{"formula": "NdGa2Al2", "sg": "I4/mmm", "xc": "r2SCAN meta-GGA", "remark": "4f moments left out", "net magnetic moment μ [μB/atom]": 0.0}
{"formula": "ordered CuI0.25Br0.75", "sg": "P-43m", "xc": "r2SCAN+rVV10", "net magnetic moment μ [μB/atom]": 0.0}
{"formula": "LiTaCo2H6", "sg": "Fm-3m", "xc": "r2SCAN meta-GGA", "maximum local magnetic moment [μ_B]": 0.11, "μ_0M [T]": 0.04, "Fermi-level spin polarization magnitude [%]": 17, "energy of the lowest non-ferromagnetic order relative to the ferromagnetic state [meV per magnetic atom]": 3}
{"formula": "BaIrP", "sg": "P213", "xc": "r2SCAN+rVV10", "net magnetic moment μ [μB/atom]": 0.0}
{"formula": "CaY2V2O8", "sg": "P-421m", "xc": "a learned potential, on a structure that the potential relaxed and DFT didn't", "volume of the MLFF-optimized structure without DFT optimization [Å³ per atom]": 12.70, "ΔE_f with both energy and relaxation from an ML potential instead of DFT [eV/atom]": -3.224, "MLP-predicted formation energy with respect to competing phases for a structure relaxed by the MLP only, without DFT [meV per atom]": 81}
{"formula": "Mn2RuGa", "sg": "F-43m", "xc": "r2SCAN meta-GGA", "calculated density [g/cm^3]": 8.40, "E_compound − E_competing phases [meV per atom]": -41, "crystal binding energy relative to isolated atoms [eV/atom]": 4.19, "DOS at the Fermi level [per eV per atom]": 0.34}
{"formula": "Zr3Ta3Si2B2", "sg": "Pm", "xc": "DFT (PBE)", "net magnetic moment μ [μB/atom]": 0.0}
{"formula": "Ba2AsI", "sg": "R-3m", "xc": "r2SCAN+rVV10", "computed band gap [eV]": 1.4}
{"formula": "Ca2Y2S5", "sg": "Amm2", "xc": "HSE06 hybrid DFT", "computed band gap [eV]": 1.4}
{"formula": "CsAuBrCl2", "sg": "Imm2", "xc": "r2SCAN+rVV10", "computed band gap [eV]": 0.5}
{"formula": "Mo2CrSi6", "sg": "I4/mmm", "xc": "r2SCAN meta-GGA", "calculated density [g/cm^3]": 5.94, "E_compound − E_competing phases [meV per atom]": 17, "crystal binding energy relative to isolated atoms [eV/atom]": 5.14, "DOS at the Fermi level [per eV per atom]": 0.06}
{"formula": "TiNbSe4", "sg": "P2/m", "xc": "r2SCAN+rVV10", "calculated density [g/cm^3]": 5.73, "E_compound − E_competing phases [meV per atom]": 28, "crystal binding energy relative to isolated atoms [eV/atom]": 4.88, "DOS at the Fermi level [per eV per atom]": 0.42}
{"formula": "BaBiBS4", "sg": "P21/m", "xc": "HSE06 hybrid DFT", "computed band gap [eV]": 2.3, "measured": "BaBiBS4 (C2/m): band gap = 2.34 eV (experimental value quoted from Geng et al.)"}
{"formula": "NaAs", "sg": "P212121", "xc": "HSEsol", "net magnetic moment μ [μB/atom]": 0.0}
{"formula": "Hf3Se2S4", "sg": "C2/m", "xc": "mBJ", "band gap calculated with the modified Becke–Johnson potential [eV]": 1.58}
{"formula": "Fe3Mo(SO4)6", "sg": "R3", "xc": "r2SCAN meta-GGA", "cell volume per atom [Å³ per atom]": 13}
{"formula": "FeCo2Pt", "sg": "P4/mmm", "xc": "DFT (PBE)", "maximum local magnetic moment [μ_B]": 2.85, "μ_0M [T]": 1.53, "Fermi-level spin polarization magnitude [%]": 63, "energy of the lowest non-ferromagnetic order relative to the ferromagnetic state [meV per magnetic atom]": 110}
{"formula": "thallium hafnium bromide (Tl2HfBr6)", "sg": "Fm-3m", "xc": "r2SCAN+rVV10", "cell volume per atom [Å³ per atom]": 31}
{"formula": "Ta3RhC2", "sg": "P63/mmc", "xc": "r2SCAN meta-GGA", "cell volume per atom [Å³ per atom]": 13}
{"formula": "CsIn3O5", "sg": "Pnma", "xc": "r2SCAN meta-GGA", "formation energy per atom [eV/atom]": -1.8}
{"formula": "HfPtBe", "sg": "P63/mmc", "xc": "r2SCAN meta-GGA", "net magnetic moment μ [μB/atom]": 0.0}
{"formula": "Rb2CuTaS4", "sg": "Fddd", "xc": "r2SCAN+rVV10", "cell volume per atom [Å³ per atom]": 27, "measured": "volume = 28.19 Å³/atom (diffraction)"}
{"formula": "TiNiGa", "sg": "P63/mmc", "case": "NSP calculation", "xc": "r2SCAN meta-GGA", "calculated density [g/cm^3]": 7.17, "crystal binding energy relative to isolated atoms [eV/atom]": 4.59, "DOS at the Fermi level [per eV per atom]": 0.713}
{"formula": "LiNiB", "sg": "P21/c", "xc": "a learned potential, which relaxed it where DFT didn't", "average atomic volume at the MLIP-relaxed geometry [Å³ per atom]": 10.51, "formation energy ΔE_f predicted by a machine-learned interatomic potential (MLIP) for its own relaxed structure [eV/atom]": -0.302, "ML-potential energy above competing phases at the potential's own optimised structure [meV per atom]": -55}
{"formula": "NiBi2", "sg": "Fm-3m", "xc": "r2SCAN+rVV10", "net magnetic moment μ [μB/atom]": 0.0}
{"formula": "Th2AsI2", "sg": "R-3m", "xc": "DFT (PBE)", "net magnetic moment μ [μB/atom]": 0.0}
{"formula": "LiMn2Zn2P3", "sg": "Cm", "xc": "HSE06 hybrid DFT", "computed band gap [eV]": 1.5}
{"formula": "Cs2MoO2F4", "sg": "I4/mmm", "xc": "r2SCAN+rVV10", "cell volume per atom [Å³ per atom]": 20}
{"formula": "LaNi3Be2", "sg": "P6/mmm", "xc": "r2SCAN meta-GGA", "computed band gap [eV]": 0.0}
{"formula": "Ba2NiIrO6", "sg": "Fm-3m", "xc": "DFT (PBE)", "formation energy per atom [eV/atom]": -1.6}
{"formula": "LiSrP", "sg": "P63/mmc", "xc": "r2SCANh", "computed band gap [eV]": 2.2}
{"formula": "Dy4Os7Sn6", "sg": "Im-3m", "xc": "r2SCAN meta-GGA", "formation energy per atom [eV/atom]": -0.2}